According to PET-OMat-S+D3(BJ) (machine-learned potential), ReVMo2S8 (space group Imm2, orthorhombic) ((010) plane strained biaxially by -2.4%) has a strain energy of 15.70 meV atom⁻¹ and an average in-plane stress (tensile positive) of -6.205 GPa. At the PBEsol+SOC level, AuV (space group Pm-3m, cubic) shows a highest spin moment of any atom of 1.962 μ_B and a largest magnitude of the atomic orbital moment μL of 0.015 μ_B. At the r²SCAN level, BaSiP2O8 (space group C2/m, monoclinic) ((001) plane strained biaxially by -0.8%) (remark: doubtful) shows a hole effective mass (harmonic mean over directions) of 2.105 m_e. According to LDA, Co4FeZr (space group F-43m, cubic) ((001) plane strained biaxially by -1.2%) has a volume of 11.7 A^3/atom. According to HSE06, PdLa2As2 (space group P63/mmc, hexagonal) (+3% biaxial strain in (0001), no Poisson relaxation) has a calculated bandgap energy of 0.00 eV. According to rev-vdW-DF2, trigonal Se (uniaxially strained by +4.5% along [11-20]) has a hole effective mass (harmonic mean over directions) of 0.294 m_e, a strain energy of 2.452 meV atom⁻¹ and a uniaxial stress σ (positive in tension) of 0.681 GPa. As measured, unstrained Se (trigonal, P3121) has a hole mass of 1.4 m_e (density-of-states). At the HSE06+D3(BJ) level, Br (space group Pbcm, orthorhombic) shows a hole effective mass (harmonic mean over directions) of 0.426 m_e. According to HSE06, Al5ScIn2N8 (space group Cm, monoclinic) has a calculated minimum direct band gap of 3.311 eV. According to GGA-PBEsol, Al4Cu2CoTa (space group P4/mmm, tetragonal) has a near-Fermi-level density of states (DOS, window half-width ≈ 0.2 eV) of 0.584 states/eV per atom and a spin polarisation of the electronic states near the Fermi level of -10.89 %. At the r2SCAN+D3(BJ) level, C4H10Se (space group P21, monoclinic) (pressure: 4 GPa) shows a wavenumber of the lowest-lying optical phonon at the Brillouin zone centre (negative if imaginary) of 47.36 1/cm. According to HSE06+D3, CdI2-type NiO2 (uniaxially strained by +3% along [0001]) (remark: doubtful: two programs disagree under rVV10) has a unit-cell parameter c of 4.727 Å. According to HSE06, Ge2H2Cl4 (space group P21/c, monoclinic) has a calculated minimum direct band gap of 5.388 eV. According to optB88-vdW, CO2 (space group P42/mnm, tetragonal) has a B0 of 11 GPa. Experimentally, CO2 (Pa-3) has a bulk modulus of 8 GPa (from measured speeds of sound). According to GFN1-xTB (tight binding), InAl5P2As4 (space group P3m1) (at 1.5 GPa) has a volume of 21.8 A^3/atom. At the LC-ωPBE level, Ta2O5 (space group Pnma, orthorhombic) shows a photon energy at which the absorption coefficient reaches 10 μm⁻¹ of 10.22 eV, a R at 589 nm of 7.483 %, a refractive index at a wavelength of 589 nm of 1.753, a k at 589 nm of 0.000, a refractive index at a wavelength of 193 nm of 1.875 and a k at 193 nm of 0.000. In the lab, Ta2O5 (phase not stated) shows a refractive index of 2.24 (single crystal, at 514.5 nm). At the GGA-PBEsol level, CoCsCl3 (space group P63/mmc, hexagonal) shows a net spin moment of 0.60 μB per atom. At the r²SCAN level, PdZrGe (space group P63mc, hexagonal) shows a B0 of 143 GPa. According to GGA-PBEsol, defect chalcopyrite Al2CdSe4 (space group I-4, tetragonal) (+1.6% biaxial strain in (001), no Poisson relaxation) has a strain energy of 2.772 meV atom⁻¹ and an average in-plane stress (tensile positive) of 1.158 GPa. At the PET-OMAD-S (machine-learned potential) level, Ir4B (space group R-3m, rhombohedral) shows a shear modulus (VRH average) of 106.7 GPa, a VRH-averaged elastic modulus E of 289.0 GPa, an elastic tensor component C11 of 549.3 GPa, an elastic tensor component C12 of 195.9 GPa, an elastic tensor component C13 of 247.7 GPa and an elastic tensor component C33 of 486.8 GPa. At the r²SCAN level, Al2Ag2Sr (space group P4/nmm, tetragonal) shows a volume of 22.0 A^3/atom. According to r²SCAN, Sn2CoPd9 (space group P4/mmm, tetragonal) has a D_calc of 11.19 g/cm^3, a mean NN distance of 2.768 Å, a unit cell dimension a of 3.979 Å, a unit-cell parameter c of 11.76 Å and a mean distance d_avg of the 12 nearest atoms from the Co site of 2.754 Å. At the HSE06 level, Nb5Ba2O9 (space group P4/mmm, tetragonal) ((100) plane strained biaxially by +2.25%) shows a calculated bandgap energy of 0.00 eV. According to optB88-vdW, beta-cristobalite SiO2 (space group I-42d, tetragonal) ((100) plane strained biaxially by -1.2%) has an effective mass of electrons of 0.56 m_e. Experimentally, SiO2 (amorphous) has an electron mass of 0.5 m_e (film, tunnelling effective mass, thermally grown thin oxide, Fowler-Nordheim tunnelling). At the AM05 level, In3Ti2 (space group Fdd2, orthorhombic) shows a near-Fermi-level density of states (DOS, window half-width ≈ 0.2 eV) of 0.668 states/eV per atom.